Calculated properties

Crystal & Symmetry & Case & Theory & Result & experimental value \\
\hline
zinc tin trioxide & No. 155 & - & DFT-PBE & lattice constant a 5.342 Å; lattice constant c 14.41 Å & - \\
C15 ZrV$_{2}$ & No. 227 & niobium at the zirconium position (Nb$_{\mathrm{Zr}}$), 1 in 8 & DFT (r2SCAN) & lattice constant a 7.313 Å; mean distance from the doped site to its 16 nearest neighbours 3.022 Å; change in volume per atom -1.016 % & - \\
Zn$_{6}$S$_{5}$Se & No. 156 & - & DFT-PBE & lattice constant a 3.878 Å; lattice constant c 19.04 Å & - \\
Cd$_{2}$HgSeTe$_{2}$ & No. 156 & - & DFT-PBEsol & lattice constant a 4.513 Å; lattice constant c 11.02 Å; density 6.487 g/cm³; mean distance to the nearest neighbour 2.729 Å; shortest distance between two atoms 2.640 Å & - \\
ZrCrRu2 & P4/mmm & - & DFT-PBE & lattice constant a 3.167 Å; lattice constant c 6.205 Å; density 9.216 g/cm³; mean distance to the nearest neighbour 2.689 Å; shortest distance between two atoms 2.651 Å & - \\
Ga$_{3}$AlN$_{2}$P$_{2}$ & No. 8 & - & DFT (r2SCAN) & lattice constant a 11.60 Å; lattice constant b 3.516 Å; lattice constant c 6.102 Å & - \\
orthorhombic platinum monosilicide & No. 62 & indium at the silicon position (In$_{\mathrm{Si}}$), 12.5% In & DFT-PBEsol & lattice constant a 5.670 Å; lattice constant b 3.599 Å; lattice constant c 6.028 Å; mean distance from the doped site to its 8 nearest neighbours 2.743 Å; change in volume per atom 3.266 % & - \\
Bi$_{2}$Sb$_{2}$Te$_{5}$Se & No. 8 & - & DFT-PBE & lattice constant a 21.38 Å; lattice constant b 4.347 Å; lattice constant c 7.527 Å; density 6.590 g/cm³; mean distance to the nearest neighbour 3.023 Å; β of the conventional cell 96.89 ° & - \\
cubic diamond (carbon) & - & - & DFT-PBEsol & lattice constant a 3.553 Å; density 3.558 g/cm³; mean distance to the nearest neighbour 1.538 Å; mean distance from C to its 4 nearest neighbours 1.538 Å & a = 3.567 Å (diamond, 298 K, recovered after high-pressure laser heating, powder XRD), density = 3.5 g/cm³ (diamond, CVD) \\
TaTi$_{3}$Si$_{4}$ & No. 47 & tungsten at the titanium position (W$_{\mathrm{Ti}}$) (site 2 of 3), 1 in 12 & DFT (r2SCAN) & lattice constant a 3.552 Å; lattice constant b 4.440 Å; lattice constant c 7.507 Å; mean distance from the doped site to its 12 nearest neighbours 2.772 Å; change in volume per atom 0.164 % & - \\
SnSi$_{7}$C$_{8}$ & No. 160 & boron at the carbon position (B$_{\mathrm{C}}$) (site 7 of 8), 3.12% B & DFT (r2SCAN) & lattice constant a 3.143 Å; lattice constant c 62.14 Å; mean distance from the doped site to its 4 nearest neighbours 1.949 Å; change in volume per atom 0.671 % & - \\
HfWO$_{5}$ & No. 6 & - & DFT (r2SCAN) & lattice constant a 3.883 Å; lattice constant b 3.780 Å; lattice constant c 6.530 Å; density 7.739 g/cm³; mean distance to the nearest neighbour 1.887 Å; mean distance from W to its 6 nearest neighbours 1.918 Å & - \\
β-plumbous oxide & No. 57 & - & PBE+D3(BJ) & lattice constant a 5.869 Å; lattice constant b 5.532 Å; lattice constant c 4.789 Å; density 9.533 g/cm³; mean distance to the nearest neighbour 2.256 Å; mean spacing of the layers 5.869 Å & a = 5.891, b = 5.489, c = 4.775 Å (diffraction, on the paper's own axes), density = 9.641 g/cm³ (massicot, 300 K, X-ray cell volume) \\
In$_{4}$As$_{3}$P & No. 215 & - & DFT-PBE & lattice constant a 6.118 Å; density 5.186 g/cm³; mean distance to the nearest neighbour 2.626 Å; mean distance from As to its 4 nearest neighbours 2.665 Å & - \\
TaNbO$_{5}$ & No. 10 & - & DFT-PBEsol & lattice constant a 6.194 Å; lattice constant b 3.783 Å; lattice constant c 7.330 Å & - \\
InAlN$_{2}$ & No. 156 & silicon at the aluminum position (Si$_{\mathrm{Al}}$) (site 1 of 2), 25% Si & DFT-PBEsol & lattice constant a 3.300 Å; lattice constant c 10.89 Å; mean distance from the doped site to its 4 nearest neighbours 1.908 Å; change in volume per atom -0.263 % & - \\
K$_{4}$AgAuBi$_{2}$ & No. 12 & - & DFT-PBE & lattice constant a 8.257 Å; lattice constant b 10.81 Å; lattice constant c 6.586 Å; density 4.966 g/cm³; mean distance to the nearest neighbour 3.222 Å; mean distance from Bi to its 2 nearest neighbours 2.797 Å & - \\
Ge$_{6}$Si & No. 12 & - & DFT-PBE & lattice constant a 17.59 Å; lattice constant b 4.041 Å; lattice constant c 9.888 Å; density 4.727 g/cm³; mean distance to the nearest neighbour 2.454 Å; β of the conventional cell 111.9 ° & - \\
IrPd$_{2}$NiGe$_{2}$ & No. 115 & - & DFT-PBE & lattice constant a 3.729 Å; lattice constant c 6.435 Å; density 11.30 g/cm³; mean distance to the nearest neighbour 2.455 Å; shortest distance between two atoms 2.454 Å & - \\
rhombohedral Sb2Te3 & R-3m & I substituting for Te (3-fold site), 1 in 21 & r2SCAN+D3(BJ) & lattice constant a 4.319 Å; mean distance from the doped site to its 3 nearest neighbours 3.252 Å; change in volume per atom 0.488 % & - \\
VPt$_{2}$Si$_{3}$ & No. 26 & - & DFT (LDA) & lattice constant a 3.450 Å; lattice constant b 9.006 Å; lattice constant c 5.376 Å & - \\
Rb2PbCl6 & Fm-3m & Zr substituting for Pb, 1 in 4 & DFT (r2SCAN) & lattice constant a 10.25 Å; mean distance from the doped site to its 6 nearest neighbours 2.472 Å; change in volume per atom -0.698 % & - \\
GeSi$_{3}$ & No. 156 & magnesium at the silicon position (Mg$_{\mathrm{Si}}$) (site 5 of 9), 1 in 27 & DFT (r2SCAN) & lattice constant a 3.906 Å; lattice constant c 19.09 Å; mean distance from the doped site to its 4 nearest neighbours 2.561 Å; change in volume per atom 1.615 % & - \\
Ti$_{3}$MnO$_{8}$ & No. 186 & vanadium at the titanium position, 1 in 6 & DFT-PBE & lattice constant a 5.895 Å; lattice constant c 8.866 Å; mean distance from the doped site to its 6 nearest neighbours 1.948 Å; change in volume per atom -0.625 % & - \\